Calculated properties

| crystal | space group | system | theory | remark | result | measured |
|---|---|---|---|---|---|---|
| willemite-II silicon nitride | I-43d, No. 220 | - | PW91 | - | calculated minimum direct energy gap 4.280 eV | Si3N4 (c (cubic), Fd-3m): band gap 4.8 eV |
| TaNbCN | Pmm2 | +3% uniaxial strain along [010] | PBE | - | average volume per atom 11 Å³ per atom | - |
| orthorhombic AlInSc3N5 | Imm2, No. 44 | - | PBE | doubtful | electron effective mass 0.41 mₑ | - |
| WO3 | P-421m | -2% biaxial strain in the (001) plane | PBE | - | average volume per atom 14 Å³ per atom | unstrained WO3 (P21/c): volume 13.24 Å³/atom (diffraction) |
| orthorhombic Zr2HfSiN4 | Pmm2, No. 25 | - | r²SCAN | - | average volume per atom 11 Å³ per atom | - |
| tetragonal Ni10TbSi2 | P4/nmm, No. 129 | - | PBE | - | E_form -0.4 eV atom⁻¹ | - |
| MgSnAs2 | R3m | +3% uniaxial strain along [0001], other dimensions held | PBEsol | doubtful | electronic DOS in a window of about ±0.2 eV centered on the Fermi energy 0.086 states/eV per atom | - |
| orthorhombic PZT 50/50 | Pmm2, No. 25 | (001) plane strained biaxially by +0.5% | PBEsol | doubtful | directionally averaged hole effective mass (harmonic mean) 0.523 mₑ | - |
| ZrNbTi2O8 | C222 | - | LDA | - | net magnetization 0.0 Bohr magnetons per atom | - |
| LaLuNb2O8 | C2 | - | PBEsol | - | electron effective mass 1.41 mₑ | - |
| MnFe2 | C2/m | -2.25% uniaxial strain along [100] | revPBE | doubtful | net magnetization 0.0 Bohr magnetons per atom | - |
| cubic potassium magnesium fluoride | Pm-3m, No. 221 | fixed KMnF3 cell | HSE06 | - | calculated band gap 8.2 eV | - |